BaSrOTe (space group Pma2), 2 + 2 superlattice by DFT (PBEsol) => volume 28.7 Å³/atom
ST12 germanium by DFT-LDA => volume 20.3 Å³/atom [observed: volume 20.45 Å³/atom (diffraction)]
ZrTiSi (space group P4/nmm), 1 + 1 superlattice by DFT (r2SCAN) => density 5.170 g/cm³, mean distance to the nearest neighbour 2.618 Å, lattice constant a 3.827 Å, lattice constant c 7.334 Å, mean distance from Ti to its 5 nearest neighbours 2.722 Å, mean distance from Zr to its 5 nearest neighbours 2.734 Å
CdNi3 (space group P6_3/mmc) by hybrid DFT (HSE06) (remark: doubtful: the cell isn't fully relaxed) => density of states within about 0.4 eV of the Fermi level 0.456 states/eV per atom, spin polarisation near the Fermi level -43.51 %, largest spin moment on one atom 0.794 μB
GeIr2NbSiTi (space group P-6m2), 2:2 superlattice by MS-PBEl (remark: doubtful: the cell's symmetry or starting geometry may have kept it from a lower structure) => formation energy -0.75 eV/atom
SnGeSe4 (space group I-4), 1 + 1 superlattice by GW (G₀W₀@r²SCAN) => median energy of the optical transitions 5.859 eV
GeSbTi6 (space group Amm2), 1:1 superlattice by DFT (PBEsol) => volume 16.3 Å³/atom
Mo2Ni3Pt3 (space group R-3m), 1 + 1 superlattice by vdW-DF-cx (remark: doubtful) => largest spin moment on one atom 0.647 μB
GaInSSe (space group P3m1) by HSE06+D3 => calculated band gap 1.67 eV
AuCuGa2La (space group P4/nmm) by PET-OMat-S (machine-learned potential) => volume 19.9 Å³/atom
Cr4Ga (space group I4/m) by r²SCAN-L => calculated band gap 0.00 eV
RhSSi (space group P2_1/c) by SOGGA11 => density of states within about 0.4 eV of the Fermi level 0.194 states/eV per atom
hcp niobium (space group P6_3/mmc) by DFT (PBEsol) => volume 18.0 Å³/atom [observed: Nb (Im-3m): volume 18.56 Å³/atom (diffraction)]
SnTe2 (tin ditelluride) (space group P6_3mc) by hybrid DFT (HSE06) => density of states within about 0.4 eV of the Fermi level 0.351 states/eV per atom
CoNiSi2 (space group Pmn2_1), 2:2 superlattice by DFT (r2SCAN) => volume 11.7 Å³/atom
AlBi2GaSn (space group P4/nmm), 1:1 superlattice by PBEsol+D3 => reflectance at 589 nm 81.08 %, refractive index at 589 nm 2.064, extinction coefficient at 589 nm 5.851, refractive index at 193 nm 0.355, extinction coefficient at 193 nm 2.127